First-principles data

crystal; symmetry; system; theory; remark; result; experiment
GaHf3C2; P6_3/mmc; -; r2SCAN; -; "γ at τ_max 10 %; theoretical shear strength of the (001) planes in the a direction 8.88 GPa"; -
chalcopyrite CuTlSe2; -; -; PBEsol; -; formation enthalpy -0.20 eV per atom; formation enthalpy = -97.91 kJ/mol, or -0.2537 eV/atom (298 K, EMF)
PtGeTe; P2_13; -; r2SCAN; -; volume per atom 20.8 Å³ per atom; -
Ag2KTe2; P2_1/m; -; r2SCAN+rVV10; -; formation enthalpy -0.46 eV per atom; -
Y2MoO6; I-42m; -; r2SCAN; -; incompressibility 132 GPa; -
YAB (yttrium aluminium borate); R32; -; r2SCAN; -; magnetic moment 0.00 μB per atom; -
RhNaTe2; P-3m1; -; r2SCAN; -; magnetic moment 0.00 μB per atom; -
(010)-oriented Ti3GeO8 surface; Cmmm; -; r2SCAN; -; surface energy per unit area 0.69 J/m^2; -
Bi3SbS6; P2_1/m; -; r2SCAN+rVV10; -; volume per atom 24.9 Å³ per atom; -
InRu3V2; P4/mmm; -; PBEsol; -; "modulus of rigidity 89 GPa; elastic modulus 234 GPa"; -
CoLa2H6; Fm-3m; -; r2SCAN; -; magnetic moment 0.00 μB per atom; -
(110)-oriented Co9Si4B2 surface; I-42m; -; r2SCAN; -; surface energy per unit area 2.41 J/m^2; -
Ba5V5O14; P-3m1; (01-12) surface; r2SCAN; may be polar; surface energy per unit area 0.95 J/m^2; -
WBi6O12; R-3; -; r2SCAN; -; magnetic moment 0.00 μB per atom; -
RbNa2P; Pmmn; -; r2SCAN+rVV10; -; incompressibility 17 GPa; -
Sc2Ir; Fd-3m; -; r2SCAN; -; formation enthalpy -0.81 eV per atom; -
LuCu6O8; Fm-3m; -; r2SCAN+U; -; volume per atom 13.0 Å³ per atom; -
Na2BSO4F3; P-1; -; r2SCAN; -; "modulus of rigidity 16 GPa; elastic modulus 41 GPa"; -
NbTi3C; C2/m; -; r2SCAN; -; "density 5.53 g/cm^3; signed distance to the hull of all other phases (positive above) 98 meV/atom; E_coh 5.97 eV per atom; DOS at EF 0.82 per eV per atom"; -
Mg2SiO4 (dimagnesium silicate); Cmc2_1; -; r2SCAN; -; incompressibility 190 GPa; Mg2SiO4 (olivine, Pnma): bulk modulus = 127 GPa (300 K)
(010)-oriented AlNaK2P2 surface; Ibam; -; r2SCAN; -; valence band maximum below the vacuum level 1.88 eV; -
TlOH·H2O; P21/c; -; rev-vdW-DF2; -; theoretical electronic band gap 3.00 eV; -
(110)-oriented MnCu2GeTe4 surface; I-42m; -; r2SCAN; may be polar; surface energy per unit area 0.42 J/m^2; -
Ta3Ca2Na2O10; I4/mmm; -; r2SCAN; -; magnetic moment 0.00 μB per atom; -
GeTe2O6; P2_1/c; -; HSE06; -; theoretical smallest direct gap 5.45 eV; -
popovite (Cu5O10As2); -; -; r2SCAN; -; formation enthalpy -0.99 eV per atom; -
Fe(OH)2; P-3m1; -; r2SCAN+U+rVV10; -; "largest atomic magnetic moment 3.52 μ_B; magnetisation μ0M 0.00 T; energetic preference for ferromagnetism over the lowest-lying alternative ordering -1 meV per magnetic atom"; ordered moment = 3.5 μB (for Fe, 10 K, neutron powder diffraction)
Ba2Ag2HfSe5; C2/m; (31-1) surface; r2SCAN+rVV10; -; valence band maximum below the vacuum level 4.66 eV; -
BeZn3Te4; P-43m; -; r2SCAN; -; formation enthalpy -0.53 eV per atom; -
FeMnB2; Pmc2_1; -; PBEsol+DMFT at 600 K with a fixed double counting, paramagnetic; -; "DMFT-calculated electronic gap of the paramagnet 0.0 eV; m*/m_band (DMFT) 2.97; coefficient of the T-linear electronic heat capacity per formula unit in DMFT 41.2 mJ/(mol K²); largest instantaneous local magnetic moment along one axis from DMFT 2.35 μ_B; long-time μ_loc (DMFT) 1.46 μ_B"; -
LiCl·H2O; Cmcm; -; r2SCAN+rVV10; -; formation enthalpy -1.51 eV per atom; formation enthalpy = -712.5 kJ/mol for LiH2ClO, or -1.477 eV/atom (powder, 298.15 K, National Bureau of Standards evaluation of thermochemical measurements)
ZrFeSbO6; P4_2nm; -; r2SCAN+U; -; magnetic moment 0.00 μB per atom; -